Computed values

DFT (LDA) gives LaPb3Te4 (Pm-3m) a calculated band gap of 0.00 eV.

In the lab, In2Li3 (R-3m) shows a formation enthalpy of -130.5 kJ/mol (298 K, solution calorimetry in liquid tin). DFT (PBE) gives rhombohedral In$_2$Li$_3$ (R-3m, #166) a formation energy of -0.32 eV/atom.

DFT (PBEsol) gives tetragonal TiSi$_2$ (I4/mmm, #139) a lowest optical phonon at the zone centre (negative if imaginary) of 254.9 cm⁻¹.

Experiment gives unstrained TiC (Fm-3m) a resistivity of 60 μΩ cm (298 K). DFT (PBEsol) predicts that cubic TiC (ε$_{biax}$ = -1.2% in the (001) plane) has a phonon-limited resistivity at 300 K of 11.4 μΩ cm.

HSE03 gives trigonal AlGaScN$_3$ (P3m1, #156) (constrained to the ScInAlN$_3$ lattice) a calculated smallest direct gap of 2.963 eV.

In the lab, Mg0.5Zn0.5O (alloy) shows a band gap of 4.5 eV (film). DFT (LDA) gives rhombohedral ordered Mg$_{0.5}$Zn$_{0.5}$O (R-3m, #166) a calculated band gap of 2.84 eV.

AM05 predicts that cubic Ni$_3$Si (Pm-3m, #221) has a volume of 10.3 Å³/atom.

DFT (PBEsol) predicts that rhombohedral In$_2$ScAlN$_4$ (R3m, #160) has a lowest optical phonon at the zone centre (negative if imaginary) of 104.0 cm⁻¹, a mean electronic relative permittivity of 8.664, a mean lattice thermal conductivity at 300 K of 6.491 W/(m K), a lattice thermal conductivity across the c axis at 300 K of 7.270 W/(m K), a mean lattice thermal conductivity at 300 K with a single isotope of each element of 6.495 W/(m K) and a long-wavelength refractive index (mean over directions) of 2.943.

GW (G0W0 from PBE) predicts that tetragonal AlBAs$_2$ (P-4m2, #115) (ε$_{biax}$ = +2% in the (001) plane) has a calculated smallest direct gap of 1.231 eV.

Measurements on AlNi (Pm-3m) find a density of 5.86 g/cm³. DFT (PBEsol) gives rhombohedral AlNi (R-3m, #166) a density of 5.838 g/cm³, a mean distance to the nearest neighbour of 2.482 Å, a lattice constant a of 2.699 Å, a lattice constant c of 11.59 Å and a mean distance from the Al site to its 12 nearest neighbours of 2.590 Å.

DFT (PBEsol) gives tetragonal AlB$_2$N$_2$P (I-4m2, #119) ([100] axis strained uniaxially by -2.4%) a hole mass (harmonic mean over directions) of 0.338 m_e, an energy relative to the unstrained cell of 7.468 meV/atom and a uniaxial stress, positive in tension of -10.81 GPa.

rev-vdW-DF2 gives rhombohedral ordered GeS$_{0.5}$Te$_{0.5}$ (R3m, #160) (ε$_{biax}$ = -0.5% in the (0001) plane) an elastic constant C13 of 24.30 GPa, an elastic constant C33 of 39.87 GPa, an elastic constant C44 of 34.06 GPa and a Poisson's ratio (Hill average) of 0.230.